the free ion's multiplets run on Eu₂InKS₄ in I4̄2m, #121 finished: theoretical free-ion effective moment per f ion at 300 K = 7.9 μB
r²SCAN run on CaTiO₃ (calcium titanate) in P4mm, #99 finished: formation energy = -3.39 eV/atom [observed: CaTiO3 (perovskite, Pnma): formation enthalpy = -1660.8 kJ/mol, or -3.4426 eV/atom (298 K)]
r²SCAN run on K2FeF4 in I4/mmm finished: largest atom-resolved magnetic moment = 3.39 μB, saturation magnetization = 0.00 T, E(lowest non-FM order) − E(FM) = -47 meV per magnetic atom
GGA-PBE run on beta-silver selenide finished: calculated density = 7.94 g/cm3, energy relative to competing phases = 25 meV/atom, cohesive energy E_c = 2.63 eV/atom, DOS(E_F) = 0.03 per eV per atom [observed: density = 8.25 g/cm³ (α, orthorhombic, pycnometric), cohesive energy = 2.91 eV per atom (heats of formation)]
r2SCAN+U run on Cs2TlNiO4 in Aem2 finished: magnetic moment per atom = 0.00 μB per atom
r2SCAN+rVV10 run on CsCuBr₃ (cesium copper tribromide) in C222₁, #20 finished: volume = 29.8 Å³/atom [observed: volume = 30.98 Å³/atom (diffraction)]
r²SCAN run on Fe₃NTi in P4/nmm, #129 finished: calculated density = 6.90 g/cm3, energy relative to competing phases = 59 meV/atom, cohesive energy E_c = 5.41 eV/atom, DOS(E_F) = 0.53 per eV per atom
r2SCAN+U run on RbMnO2 in I-42d finished: largest atom-resolved magnetic moment = 3.37 μB, saturation magnetization = 0.69 T, absolute DOS spin polarization at E_F = 100 %, E(lowest non-FM order) − E(FM) = 14 meV per magnetic atom
r²SCAN run on GdOF (gadolinium oxyfluoride) in R3̄m, #166 finished: calculated direct gap E_g^dir = 4.88 eV
r2SCAN+rVV10 run on Ba2AsF in P4/nmm finished: calculated VBM–CBM gap = 0.66 eV
r²SCAN run on Eu2O2S in P-3m1 finished: calculated density = 6.95 g/cm3, energy relative to competing phases = -56 meV/atom, cohesive energy E_c = 5.44 eV/atom, DOS(E_F) = 0.55 per eV per atom [observed: density = 7.04 g/cm³ (hexagonal)]
r2SCAN+U run on F₆Fe₂Li in P2, #3 finished: magnetic moment per atom = 0.56 μB per atom